Simulation summary

Within GGA-PBEsol, Ag2NiSn (Pmn21) (-0.8% biaxial strain in the (010) plane) is found to have a lattice constant a of 4.520 Å, a lattice constant b of 4.885 Å, a lattice constant c of 5.815 Å, a density of 10.17 g/cm³, a mean distance to the nearest neighbour of 2.744 Å and a shortest distance from Ag to its first shell of neighbours of 2.745 Å. CdMnSe2 (R-3m) (-0.75% uniaxial strain along [0001]) was studied in GGA-PBE, where its lattice constant a equals 3.950 Å, its lattice constant c equals 19.33 Å, its density equals 6.204 g/cm³, its mean distance to the nearest neighbour equals 2.759 Å, its shortest distance from Se to its first shell of neighbours equals 2.724 Å and its longest distance from Se to its first shell of neighbours equals 2.864 Å. ordered Ta1.5Nb0.5O5 (Cm) ((100) in-plane biaxial strain of -1.5%) was studied in GGA-PBEsol, where its lattice constant a equals 7.718 Å, its lattice constant b equals 7.608 Å, its lattice constant c equals 6.685 Å, its density equals 6.926 g/cm³, its mean distance to the nearest neighbour equals 1.910 Å and its shortest distance from Nb to its first shell of neighbours equals 1.871 Å. Within GGA-PBEsol, lonsdaleite (C) (P63/mmc) (at 2 GPa) is found to have a lattice constant a of 2.497 Å, a lattice constant c of 4.158 Å, a density of 3.553 g/cm³, a mean distance to the nearest neighbour of 1.534 Å, a shortest distance from C to its first shell of neighbours of 1.534 Å and a longest distance from C to its first shell of neighbours of 1.556 Å. When C (P63/mmc) at ambient pressure is measured, a = 2.518, c = 4.183 Å (polycrystal, XRD Rietveld refinement). When C (phase not stated) at ambient pressure is measured, the density is 3.52 g/cm³ (single crystal, 298 K, listed as crystal). RuV2WO10 (Pmn21) (+1% biaxial strain in the (001) plane) was studied in r²SCAN, where its lattice constant a equals 5.523 Å, its lattice constant b equals 11.76 Å, its lattice constant c equals 6.704 Å, its density equals 4.169 g/cm³, its mean distance to the nearest neighbour equals 1.755 Å and its shortest distance from Ru to its first shell of neighbours equals 1.760 Å. Within GGA-PBEsol, ordered Ge0.625Si0.375 (P3m1) is found to have a lattice constant a of 3.944 Å, a lattice constant c of 12.93 Å, a density of 4.263 g/cm³, a mean distance to the nearest neighbour of 2.403 Å, a shortest distance from Ge to its first shell of neighbours of 2.412 Å and a longest distance from Ge to its first shell of neighbours of 2.473 Å. iron(II) chloride (C2/m) (+1.5% [010] uniaxial strain) was studied in rev-vdW-DF2 (remark: not the ground state), where its lattice constant a equals 6.190 Å, its lattice constant b equals 3.495 Å, its lattice constant c equals 6.103 Å, its density equals 3.385 g/cm³, its mean distance to the nearest neighbour equals 2.455 Å and its shortest distance from Cl to its first shell of neighbours equals 2.455 Å. In the lab, unstrained FeCl2 (hexagonal, R-3m) shows a density of 3.16 g/cm³ (298 K). Sn3GeSi2N8 (Pm) (-2% uniaxial strain along [001]) was studied in GGA-PBE, where its lattice constant a equals 8.265 Å, its lattice constant b equals 3.209 Å, its lattice constant c equals 8.176 Å, its density equals 5.154 g/cm³, its mean distance to the nearest neighbour equals 1.852 Å and its shortest distance from Ge to its first shell of neighbours equals 1.826 Å. Within PBE+U, Li2FeAs2O7 (P-1) is found to have a lattice constant a of 5.402 Å, a lattice constant b of 7.600 Å and a lattice constant c of 8.721 Å. Cd3HgZn2Se6 (P3m1) was studied in GGA-PBE, where its lattice constant a equals 4.264 Å, its lattice constant c equals 21.12 Å, its density equals 5.705 g/cm³, its mean distance to the nearest neighbour equals 2.585 Å, its shortest distance from Hg to its first shell of neighbours equals 2.680 Å and its longest distance from Hg to its first shell of neighbours equals 2.694 Å. Within PBE+D3(BJ), W3MoS4Se4 (P-6m2) is found to have a lattice constant a of 3.213 Å, a lattice constant c of 24.91 Å, a density of 8.139 g/cm³ and a mean distance to the nearest neighbour of 2.470 Å. ordered In1.5Ga0.5O3 (R3) (+2.4% [0001] uniaxial strain) was studied in GGA-PBE, where its lattice constant a equals 5.411 Å, its lattice constant c equals 14.75 Å, its density equals 6.794 g/cm³, its mean distance to the nearest neighbour equals 2.080 Å, its shortest distance from O to its first shell of neighbours equals 1.998 Å and its longest distance from O to its first shell of neighbours equals 2.319 Å. Within rev-vdW-DF2, NbMoS3Se (P3m1) is found to have a lattice constant a of 3.280 Å, a lattice constant c of 12.33 Å, a density of 5.262 g/cm³, a mean distance to the nearest neighbour of 2.465 Å, a shortest distance from Se to its first shell of neighbours of 2.544 Å and a longest distance from Se to its first shell of neighbours of 2.544 Å. PbSbAsO6 (P312) ((0001) in-plane biaxial strain of +2%) was studied in GGA-PBE, where its lattice constant a equals 5.290 Å, its lattice constant c equals 5.403 Å, its density equals 6.338 g/cm³, its mean distance to the nearest neighbour equals 1.993 Å, its shortest distance from Pb to its first shell of neighbours equals 2.604 Å and its longest distance from Pb to its first shell of neighbours equals 2.604 Å. NiAs2O6 (P-31m) was studied in GGA-PBE, where its lattice constant a equals 4.855 Å, its lattice constant c equals 4.484 Å, its density equals 5.524 g/cm³, its mean distance to the nearest neighbour equals 1.896 Å, its shortest distance from O to its first shell of neighbours equals 1.866 Å and its longest distance from O to its first shell of neighbours equals 1.866 Å. In the lab, NiAs2O6 (P-31m) shows a = 4.758, c = 4.435 Å (neutron powder diffraction). Within r²SCAN, H2HgSnO4 (Pmc2_1) ((001) in-plane biaxial strain of +1%) is found to have a lattice constant a of 3.304 Å, a lattice constant b of 4.964 Å, a lattice constant c of 10.92 Å, a density of 7.141 g/cm³, a mean distance to the nearest neighbour of 1.444 Å and a shortest distance from Hg to its first shell of neighbours of 2.277 Å.